First-principles data

With DFT-r2SCAN, we obtain for MgZn3Se2Te2 (Pm, no. 6) (remark: doubtful) a harmonic mean of the directional hole effective masses of 0.524 m0. Calculations on Cu2CdSn (P-6m2, no. 187) (+2.4% biaxial strain in the (11-20) plane) with DFT-PBE yield an atomic volume of 19.2 Å3/atom. Calculations on Ba3ZrSn2O9 (Cmmm) (-1.5% biaxial strain in the (001) plane) with DFT-PBE yield an atomic volume of 14.5 Å3/atom. With MACE-MPA-0 (machine-learned potential), we obtain for BaMgAsCl (P4/nmm, no. 129) a modulus of rigidity (Hill average) of 6.46 GPa, a Young's modulus (Voigt–Reuss–Hill average) of 18.26 GPa, a C11 of 40.39 GPa, a C12 of 36.46 GPa, a C13 of 20.75 GPa and a C33 of 89.12 GPa. Calculations on NiGaZn2 (P4/mmm, no. 123) (+1.5% biaxial strain in the (001) plane) with DFT-PBEsol yield a calculated band gap E_g of 0.00 eV. Calculations on MgPbO2 (P4mm, no. 99) with rev-vdW-DF2 (remark: doubtful) yield an atomic volume of 17.5 Å3/atom. With GW (G₀W₀@PBE), we obtain for half-Heusler TiPtGe a calculated band gap E_g of 1.31 eV. With PET-MAD-S 1.6 (machine-learned potential), we obtain for ScInO3 (R3c, no. 161) an atomic volume of 12.2 Å3/atom. With DFT-PBE, we obtain for Pt2Si3 (P63/mmc, no. 194) (-1.5% biaxial strain in the (0001) plane) a DOS near E_F (about ±0.2 eV) of 0.305 states/eV per atom, a total energy per atom referenced to zero strain of 7.046 meV atom⁻¹ and an avg. in-plane stress (+ = tension) of -4.765 GPa. Calculations on Ti6PtPd (P4/mmm, no. 123) with DFT-r2SCAN (remark: doubtful: it includes the strain energy of another functional's geometry) yield an E_form of -0.38 eV/atom. Calculations on HfSSe (P21/m, no. 11) (-1.6% uniaxial strain along [001]) with DFT (LDA) yield an atomic volume of 21.9 Å3/atom. Calculations on In3GaSe2S2 (P3m1, no. 156) (+3% biaxial strain in the (0001) plane, other dimensions held) with PBE+D3(BJ) yield a total energy per atom referenced to zero strain of 12.13 meV atom⁻¹ and an avg. in-plane stress (+ = tension) of 2.510 GPa. Calculations on Sc2AlB3N6 (P-6) (on the lattice of Ga2AlB3N6) with PBE+D3(BJ) yield an electron band mass of 0.97 m0. With DFT-r2SCAN, we obtain for NaCu4Sb2 (R-3m) an atomic volume of 18.9 Å3/atom. With DFT-PBE, we obtain for AuCuCd2Pb2 (F222, no. 22) (+3% uniaxial strain along [001]) a DOS near E_F (about ±0.2 eV) of 0.361 states/eV per atom and a total energy per atom referenced to zero strain of 2.196 meV atom⁻¹. With DFT-PBE, we obtain for Sr2RuNbO6 (I4/m, no. 87) a net spin moment of 0.10 μB/atom. Calculations on Pb2SbNbO6 (P4/mmm, no. 123) with revTPSS yield a DOS near E_F (about ±0.2 eV) of 0.212 states/eV per atom. Calculations on Ba2SrSn3O9 (P-3m1, no. 164) with SevenNet-l3i5 (machine-learned potential) yield a K_0 of 140 GPa. With DFT-PBEsol, we obtain for Eu3O2S (P-3m1, no. 164) a calculated band gap E_g of 0.00 eV. Calculations on a sheet of SiS2 (on the lattice of GeS2) with revPBE+D3(BJ) yield a VBM depth below vacuum of 5.55 eV. Calculations on Sn2S3Se (P21/m) (-0.75% biaxial strain in the (001) plane) with PBE+D3(BJ) yield a total energy per atom referenced to zero strain of 1.185 meV atom⁻¹ and an avg. in-plane stress (+ = tension) of -1.064 GPa. With MACE-MPA-0 (machine-learned potential), we obtain for rutile tin dioxide (+0.8% biaxial strain in the (001) plane) an atomic volume of 12.7 Å3/atom. Experiment gives unstrained SnO2 (P42/mnm) a volume of 11.92 Å³/atom (diffraction). Calculations on 3R-MoS2 (R3m) (+3.6% uniaxial strain along [11-20], other dimensions held) with PBE+D3(BJ) (remark: without LO-TO splitting) yield an ω_max(Γ) of 454 cm-1. Measurements on unstrained MoS2 (P63/mmc) find a highest zone-centre phonon of 470 cm⁻¹ (300 K, infrared reflectivity). With HSE06@PBE, we obtain for Sn2HfGeN4 (Cm) (+3.6% shear strain between [100] and [010]) a calculated band gap E_g of 1.92 eV. With DFT-r2SCAN, we obtain for ordered InSb0.5As0.5 (R3m, no. 160) a ρ_calc of 5.562 g/cm³, a mean nearest-neighbor separation of 2.709 Å, a unit-cell edge length a of 4.481 Å, a c of 43.92 Å and an average distance from the Sb site to its 4 nearest neighbors of 2.798 Å. Calculations on NbHf3O8 (P2/m, no. 10) (+1% uniaxial strain along [010]) with MACE-MPA-0 (machine-learned potential) yield a total energy per atom referenced to zero strain of 1.037 meV atom⁻¹ and an applied uniaxial stress (σ > 0 for tension) of 2.627 GPa. With PET-OMat-S (machine-learned potential), we obtain for La2ZnNbO6 (P4/mmm, no. 123) (remark: without LO-TO splitting) an ω_max(Γ) of 649 cm-1. With LAK, we obtain for SnSiO4 (P2) (-3% uniaxial strain along [010]) an electron band mass of 0.46 m0. Calculations on zincblende aluminum arsenide (F-43m, no. 216) with mBJ yield a harmonic mean of the directional hole effective masses of 0.301 m0. Calculations on LiAuTaI6 (R3) with DFT (LDA) yield a DOS near E_F (about ±0.2 eV) of 0.642 states/eV per atom. Calculations on NaLi6Sc (R-3m, no. 166) with LAK (remark: doubtful: it includes the strain energy of another functional's geometry) yield an E_form of 0.15 eV/atom. With DFT (LDA), we obtain for FeMo2 (P-3m1) (P-3m1 order with 42% unlike pairs) (remark: doubtful: it includes the strain energy of another functional's geometry) an energy difference ΔE with respect to the P-3m1 arrangement having 50% dissimilar-atom pairs of -15.62 meV atom⁻¹.